Calculated properties

When a nanosheet of ordered SnS0.75Se0.25 in Pm (2L) is calculated with HSE06@PBE, the calculated band gap is 1.08 eV. In experiments on SnS0.75Se0.25 (alloy, orthorhombic, Pnma), the smallest direct gap is 1.2 eV (film, UV-Vis transmission).
When cuprous oxide in Pn-3m is calculated with HSE03, the calculated band gap is 1.79 eV. Experimentally, Cu2O (Pn-3m) has a band gap of 2.17 eV (cuprite).
When the (110) surface of Ti2RuCu in P4/mmm (6.5 Å film) is calculated with rev-vdW-DF2, the calculated band gap is 0.00 eV.
When a nanosheet of ordered In0.5Ga0.5S in R3m (3L) is calculated with HSE06@PBE, the calculated band gap is 1.91 eV.
When the (001) surface of HfSe2 in P21/c (13.2 Å film) is calculated with HSE06@PBE, the calculated band gap is 1.81 eV. When bulk HfSe2 (P-3m1) is measured, the band gap is 1.1 eV.
When ordered Sn0.25Si0.5Ge0.25 in R3m is calculated with hybrid DFT (HSE06), the calculated band gap is 0.36 eV.
When the (10-10) surface of CdS in P63/mmc (13.2 Å film) is calculated with HSE06@PBE, the calculated band gap is 1.27 eV. In the lab, bulk CdS (greenockite, P63mc) shows a band gap of 2.4 eV.
When the (010) surface of NiCuAl in Cm (8.2 Å film) is calculated with AM05, the calculated band gap is 0.00 eV.
We ran PBE+D3(BJ) on a nanosheet of BiSb3Te6 in Cm (2L) and found that its calculated band gap is 0.42 eV. Experiment gives bulk BiSb3Te6 (alloy, R-3m) a band gap of 0.17 eV (FTIR absorption edge).
We ran DFT (r2SCAN) on SiCO4 in C2221 and found that its calculated band gap is 7.07 eV.
When ordered GaAs0.25P0.75 in P-43m is calculated with HSE06@PBE, the calculated band gap is 1.92 eV. As measured, GaAs0.25P0.75 (alloy, F-43m) has a band gap of 2.12 eV (300 K, indirect, single-crystal epitaxial film, optical measurement).
We ran DFT-PBEsol on a (100)-oriented Al6CuRu2 surface in C2/m (film 16.7 angstroms in thickness) and found that its calculated band gap is 0.00 eV.
We ran PBE+D3(BJ) on a (110)-oriented ordered Mg0.5Cd0.5Se surface in I-42d (film 10.6 angstroms in thickness) and found that its calculated band gap is 2.17 eV.
We ran DFT-PBEsol on Al2SbP in Cm and found that its calculated band gap is 1.01 eV.
We ran r2SCAN+rVV10 on the (111) surface of In in Im-3m (9.9 Å film) and found that its calculated band gap is 0.00 eV. Measurements on bulk In (I4/mmm) find a band gap of 0 eV (a metal, no gap).
When Si2N2O in Cmc21 is calculated with hybrid DFT (HSE06), the calculated band gap is 6.45 eV.
When a nanosheet of α-germanium selenide (layer count 1) is calculated with HSE06@PBE, the calculated band gap is 1.63 eV. In the lab, GeSe (Pnma) shows a band gap of 1.26 eV (nanostructure, 4 layers, diffuse reflectance).
When the (111) surface of antifluorite Li2S in Fm-3m (6.6 Å film) is calculated with HSE06@PBE, the calculated band gap is 4.35 eV.
When a (11-20)-oriented ordered Cd0.5Zn0.5Se surface in R3m (film 10.3 angstroms in thickness) is calculated with HSE06@PBE, the calculated band gap is 2.34 eV. Experimentally, bulk Cd0.5Zn0.5Se (alloy, F-43m) has a band gap of 2.1 eV (experimental value quoted from Adachi's 2009 compilation).
We ran DFT (LDA) on Mn3VIn2B4 in Cm and found that its calculated band gap is 0.00 eV.
We ran PBE+D3 on a (100)-oriented lithium metagermanate surface in Cmc21 (film 4.8 angstroms in thickness) and found that its calculated band gap is 3.72 eV. Experiment gives bulk Li2GeO3 (Cmc21) an optical gap of 6.0 eV.
We ran LDA+SOC on a nanosheet of GeSSb2Te3 in R3m (layer count 1) and found that its calculated band gap is 0.00 eV.
We ran hybrid DFT (HSE06) on Al3As4B in P3m1 and found that its calculated band gap is 0.94 eV.
We ran DFT-PBE on PtPd in I41/amd and found that its calculated band gap is 0.00 eV.
We ran HSE06@PBE on alpha-beryllium bromide and found that its calculated band gap is 6.53 eV.
When B3 aluminum phosphide is calculated with hybrid DFT (HSE06), the calculated band gap is 2.36 eV. Experimentally, it has a band gap of 2.43 eV (zinc blende, 298 K).
We ran HSE06@PBE on a (10-10)-oriented AlGa5N6 surface in P31m (film 9.6 angstroms in thickness) and found that its calculated band gap is 3.15 eV.
When a (001)-oriented film of cadmium oxide (approximately 12 Å thick, with Sr on the outermost Cd sites) is calculated with hybrid DFT (HSE06), the calculated band gap is 1.84 eV.
We ran DFT (LDA) on Fe3CoPdNi in Amm2 and found that its calculated band gap is 0.00 eV.
We ran revPBE on hcp technetium and found that its calculated band gap is 0.00 eV. In the lab, it shows a band gap of 0 eV (a metal, no gap).
When a (110)-oriented 3C-silicon carbide surface (9.3 Å film with H-terminated surfaces) is calculated with HSE06@PBE, the calculated band gap is 2.97 eV. Experimentally, bulk SiC (3C, F-43m) has a band gap of 2.36 eV (approximate).
We ran HSE06@PBE on the (10-10) surface of 4H-ZnS in P63mc (16.7 Å film) and found that its calculated band gap is 2.96 eV. As measured, bulk ZnS (4H, P63mc) has a band gap of 3.85 eV.